r2SCAN0 run on C15 ZrFe2 (Fd-3m) finished: μ_spin(Zr) = 1.04 μ_B, μ_spin(Fe) = 3.19 μ_B [observed: ordered moment = -0.32 μB (single crystal, for Zr, 4.2 K, polarized and unpolarized neutron diffraction), ordered moment = 2.11 μB (single crystal, for Fe, 4.2 K, polarized and unpolarized neutron diffraction)]
DFT-HSE06 run on sillenite-type TiBi12O20 finished: isotropic shear modulus = 26.6 GPa, Young's modulus (isotropic average) = 68.9 GPa, isotropic Poisson's ratio = 0.294, stiffness matrix element C11 = 117 GPa, stiffness matrix element C12 = 24.9 GPa, stiffness matrix element C13 = 24.9 GPa [observed: C11 = 112 GPa (295 K, piezoelectric resonance), C12 = 26 GPa (295 K, piezoelectric resonance)]
BLYP run on InSb2Se4Br (C2/m) (remark: it relaxed far from the starting structure) finished: calculated lowest direct bandgap = 1.23 eV [observed: band gap = 1.35 eV (UV-vis diffuse reflectance)]
DFT (LDA) run on 3C-SiC (F-43m) finished: longitudinal acoustic velocity (v_L) = 12.2 km/s, transverse speed of sound = 7.68 km/s, θ_Debye = 1150 K [observed: longitudinal speed of sound = 11.2 km/s (cubic), Debye temperature = 1200 K (3C, 300 K); SiC (phase not stated): transverse speed of sound = 7.43 km/s (ultrasonic)]
revPBE run on indium(III) chloride (C2/m) (remark: it relaxed far from the starting structure) finished: atomic volume = 39.0 Å3/atom
B3LYP run on CsBa2SnS4Cl (P21/c) finished: calculated lowest direct bandgap = 3.88 eV
rVV10 run on zinc selenide finished: calculated lowest direct bandgap = 0.81 eV [observed: band gap = 2.8 eV (bulk)]
SCAN run on BiO(IO3) (Pca21) finished: unit-cell edge length a = 5.635 Å, b lattice parameter = 11.069 Å, lattice parameter c = 5.724 Å [observed: a = 5.658, b = 11.039, c = 5.748 Å (296 K, diffraction, on the paper's own axes)]
PET-OMat, Reuss's bound at 300 K, on a structure that the potential relaxed and DFT didn't run on carbon (Fd-3m) finished: bulk modulus B_0 = 411 GPa [observed: bulk modulus = 441.8 GPa (diamond, single crystal, ultrasonic measurement)]
PBE+D3 run on N6H24Sb4S3O12F12 (P3) (remark: of the electrons alone, at long wavelengths) finished: refractive index = 1.62, optical anisotropy Δn = 0.0199
r2SCAN+D4 run on AlTa4C3 MAX phase (remark: without LO-TO splitting) finished: maximum zone-center phonon frequency (no LO-TO splitting) = 718 cm^-1 [observed: highest zone-centre phonon = 685 cm⁻¹ (α, highest Raman-active mode, E1g, Raman spectroscopy)]
HSE06 with spin-orbit coupling run on cotunnite (PbCl2) (Pnma), on the r2SCAN+rVV10 structure finished: calculated electronic band gap = 4.14 eV [observed: band gap = 4.86 eV (orthorhombic, 5 K, from n=1 and n=2 excitons, assumed hydrogenic, exciton series)]
HSEsol run on RbBa2P5O15 (Pc) finished: E_form = -2.66 eV per atom
r2SCAN+D3 run on Cd3As2 (I41/acd) finished: E_form = -0.16 eV per atom [observed: formation enthalpy = -9.1 kcal/mol (tetragonal, 298 K)]
B3LYP run on sulvanite copper niobium sulfide finished: E_form = -0.81 eV per atom
optB88-vdW run on GaTb4SbS9 (Aea2) finished: unit-cell edge length a = 13.568 Å, b lattice parameter = 13.892 Å, lattice parameter c = 14.113 Å [observed: a = 13.53, b = 13.85, c = 14.05 Å (293 K, diffraction, on the paper's own axes)]
rVV10 run on MnSiO3 (P21/c) finished: atomic volume = 11.9 Å3/atom [observed: volume = 11.39 Å³/atom (diffraction)]
B3LYP run on α-bismuth triborate (remark: it relaxed far from the starting structure) finished: unit-cell edge length a = 6.881 Å, b lattice parameter = 5.560 Å, lattice parameter c = 6.683 Å, lattice parameter β = 105.10 deg [observed: a = 7.116, b = 4.993, c = 6.508 Å (monoclinic, crystal structure from earlier work, on the paper's own axes)]
r2SCAN+rVV10 run on BaEu2ZnO5 (Pnma) finished: unit-cell edge length a = 12.478 Å, b lattice parameter = 5.759 Å, lattice parameter c = 7.160 Å [observed: a = 12.536, b = 5.791, c = 7.179 Å (diffraction, on the paper's own axes)]
DFT-r2SCAN run on tetragonal TlS (I4/mcm) finished: lattice parameter c = 6.901 Å [observed: a = 7.77, c = 6.79 Å (TlSe type, normal conditions)]
OFR2 run on hauerite (manganese disulfide) (Pa-3) (remark: in its own antiferromagnetic order) finished: total magnetic moment per atom = 0.00 μB per atom
PBE+D3 run on geikielite (MgTiO3) (R-3) finished: bulk modulus B_0 = 170 GPa [observed: bulk modulus = 161 GPa (single crystal, high-pressure single-crystal X-ray diffraction)]
rev-vdW-DF2 run on cubic perovskite barium iridate finished: unit-cell edge length a = 4.035 Å [observed: a = 4.101 Å (diffraction)]
vdW-DF-cx run on cesium nitrate (P3_1) finished: atomic volume = 17.5 Å3/atom [observed: volume = 17.70 Å³/atom (diffraction)]
BLYP run on TbN (Fm-3m) finished: isotropic shear modulus = 113 GPa, Young's modulus (isotropic average) = 271 GPa, isotropic Poisson's ratio = 0.198, stiffness matrix element C11 = 292 GPa, stiffness matrix element C12 = 78.2 GPa, stiffness matrix element C13 = 78.2 GPa
revPBE+D3 run on barium zinc pyrophosphate (P-1) finished: unit-cell edge length a = 5.360 Å, b lattice parameter = 7.275 Å, lattice parameter c = 7.617 Å, interaxial angle alpha = 102.50 deg, lattice parameter β = 92.13 deg, interaxial angle gamma = 94.02 deg
HSEsol run on gamma-CuBr (F-43m) finished: atomic volume = 22.3 Å3/atom [observed: volume = 23.09 Å³/atom (diffraction)]
PET-OMAD, Reuss's bound at 300 K, on a structure that the potential relaxed and DFT didn't run on cubic Hf3N4 (I-43d) finished: bulk modulus B_0 = 232 GPa [observed: bulk modulus = 227 GPa (cubic (c-Hf3N4))]
G₀W₀@r2SCAN run on trigonal cesium antimony chloride (P321), geometry: r2SCAN-rVV10 finished: calculated electronic band gap = 3.90 eV [observed: optical gap = 2.86 eV (single crystal, 295 K, UV-vis absorption edge)]
revTPSS run on L10 FePt (P4/mmm) finished: E_form = -0.22 eV per atom [observed: formation enthalpy = -45.9 kJ/mol, or -0.238 eV per atom (give or take 0.02)]
HSEsol run on IrNb (P4/mmm) finished: isotropic shear modulus = 120 GPa, Young's modulus (isotropic average) = 318 GPa, isotropic Poisson's ratio = 0.326, stiffness matrix element C11 = 502 GPa, stiffness matrix element C12 = 180 GPa, stiffness matrix element C13 = 210 GPa [observed: Young's modulus = 268 GPa (L1_0)]
DFT-r2SCAN run on titanium nitride (remark: without LO-TO splitting) finished: maximum zone-center phonon frequency (no LO-TO splitting) = 523 cm^-1